[LDA] W2Mo (Fmmm): volume = 15.4 Å³/atom
[rSCAN] AlBN2 (P-4m2): volume = 8.0 Å³/atom
[r2SCAN] CsRbPtCl6 (F-43m): volume = 29.2 Å³/atom
[PBEsol] TiRhCoAl (P4mm): volume = 12.9 Å³/atom
[PBEsol] scheelite-type ZrGeO4: volume = 10.4 Å³/atom [expt.: volume = 10.41 Å³/atom (diffraction)]
[LDA] galena (PbS): volume = 24.8 Å³/atom [expt.: volume = 25.91 Å³/atom (150 K, diffraction)]
[MACE-MPA-0 (machine-learned potential)] Ge2Sb2S5 (Cm): volume = 26.0 Å³/atom
[r2SCAN] thiospinel CuTi2S4: volume = 17.7 Å³/atom [expt.: volume = 17.89 Å³/atom (293 K, diffraction)]
[r2SCAN] BaNb3O6 (R3m) (remark: doubtful: this method may have relaxed the cell to another structure than the given one): volume = 12.4 Å³/atom [expt.: volume = 13.19 Å³/atom (diffraction)]
[SevenNet-0 (machine-learned potential)] HfTiSi4 (P2/c): volume = 15.1 Å³/atom
[PBEsol] Zn2STe (R3m): volume = 23.5 Å³/atom
[PBE] KNaTe (F-43m): volume = 39.8 Å³/atom [expt.: KNaTe (Pnma): volume = 33.78 Å³/atom (diffraction)]